Computed values

MgCdHgTe3 (P3m1, #156)
functional: PET-OMat-S (machine-learned potential)
E_f: -0.50 eV per atom

YZrCu2Al2 (P-6m2, #187), using the YZrCu2Ga2 cell parameters
functional: r²SCAN
D(E) averaged from about 0.2 eV below to about 0.2 eV above EF: 0.825 states/eV per atom

Zr3TiS8 (R-3m), at 4 GPa
functional: r2SCAN+D3(BJ)
cell volume per atom: 20.5 Å³/atom

B2CS (I-42d)
functional: GGA-PBEsol
E_f: -0.24 eV per atom

ZrSn3S3Se5 (P3m1, #156)
functional: r2SCAN-L
calculated Eg^dir: 1.143 eV

Ga5Al2SbAs6 (R3m, #160)
functional: r²SCAN
remark: without LO-TO splitting
top zone-centre optical mode: 380 cm⁻¹

LiYS2 (P4/mmm, #123)
functional: PET-OMat-S (machine-learned potential)
E_f: -1.80 eV per atom

magnesium indium sulfide (MgIn2S4) (I-4, #82)
functional: r²SCAN
calculated E_gap: 2.49 eV

Sc2HgAl (P4/mmm, #123)
functional: SOGGA
calculated E_gap: 0.00 eV

Ge2HfN4 (R3m)
functional: GGA-PBEsol
cell volume per atom: 11.2 Å³/atom

Mg3ZrAg4 (P4/mmm, #123)
functional: LDA
E_f: -0.19 eV per atom

Na2PtI6 (R-3, #148), under uniaxial strain of -3% in the [11-20] direction
functional: HSE06+D3(BJ)
lowest zone-centre optic mode frequency (negative when imaginary): 37.62 cm⁻¹

Zr2TiTe6 (R-3, #148)
functional: LDA+SOC
calculated E_gap: 0.00 eV

In2Ga4AlN7 (Imm2, #44)
functional: GGA-PBEsol
remark: doubtful: two programs disagree under PBEsol
E_f: -0.50 eV per atom

lutetium sulfide (Lu2S3) (P21/m, #11)
functional: HSE06
E_f: -2.21 eV per atom

Ta2WB6 (R-3m, #166)
functional: GGA-PBEsol
lowest zone-centre optic mode frequency (negative when imaginary): 77.09 cm⁻¹

Ti3IrGa5 (P-62m)
functional: GGA-PBEsol
remark: without LO-TO splitting
top zone-centre optical mode: 264 cm⁻¹

In4N2PAs (Pm), +4.5% shear strain between [010] and [001]
functional: LDA
D(E) averaged from about 0.2 eV below to about 0.2 eV above EF: 0.150 states/eV per atom
energy relative to the unstrained structure: 4.016 meV per atom
shear stress component: 1.344 GPa

ZrNb2Si2 (P4/mbm)
functional: GGA-PBEsol
E_f: -0.81 eV per atom

Mo6CuAl (Pm-3, #200)
functional: vdW-DF-cx
cell volume per atom: 14.8 Å³/atom

t-zirconia
functional: RPA@r2SCAN
E_f: -3.67 eV per atom
observed: ZrO2 (phase not stated): formation enthalpy = -1097 kJ/mol, or -3.79 eV/atom (298 K)

KLiCdO2 (P3m1)
functional: GGA-PBEsol
mh* (harmonic average over directions): 0.931 m0
G_VRH: 32.88 GPa
Hill-averaged Young's modulus: 84.19 GPa
C11: 100.6 GPa
C12: 39.52 GPa

Al2B3N5 (R3m, #160), at p = 20 GPa
functional: HSE06
calculated Eg^dir: 5.043 eV

LaPdIn2 (Cmcm, #63)
functional: r²SCAN
ρ: 8.273 g/cc
avg. NN distance rNN: 2.873 angstrom
lattice parameter a: 4.681 angstrom
b-axis lattice constant: 10.80 angstrom
lattice parameter c: 7.545 angstrom
avg. distance from Pd to its 9 NNs: 2.977 angstrom
observed: a = 4.638, b = 10.743, c = 7.464 Å (diffraction, on the paper's own axes)

TlAlMo2O8 (P-3m1)
functional: PET-MAD-S 1.6 (machine-learned potential)
cell volume per atom: 16.4 Å³/atom

BaPtAl6 (P4/mmm, #123)
functional: SOGGA
E_f: -0.44 eV per atom

FeCd2Ag (P4/mmm, #123), +1% equibiaxial strain in (001)
functional: GGA-PBEsol
D(E) averaged from about 0.2 eV below to about 0.2 eV above EF: 0.583 states/eV per atom
mean Fermi speed: 5.077 10⁵ m/s
electron spin polarization in an energy window around EF: -43.96 %
largest atomic spin magnetic moment: 2.638 μB
energy relative to the unstrained structure: 0.228 meV per atom
average in-plane normal stress (+ tensile, − compressive): 0.512 GPa

TiIrGeSi (Cmmm, #65)
functional: GGA-PBEsol
cell volume per atom: 14.2 Å³/atom

Hf2NbN3 (Immm, #71)
functional: HSE06
cell volume per atom: 11.2 Å³/atom

Ta2Mo2CN3 (Pmm2, #25)
functional: MACE-MPA-0 (machine-learned potential)
E_f: -0.58 eV per atom

CsAlTe2 (I4/mcm, #140)
functional: r²SCAN
remark: without LO-TO splitting
top zone-centre optical mode: 341 cm⁻¹

Ti2Pb (P63/mmc, #194)
functional: HSE06
cell volume per atom: 18.7 Å³/atom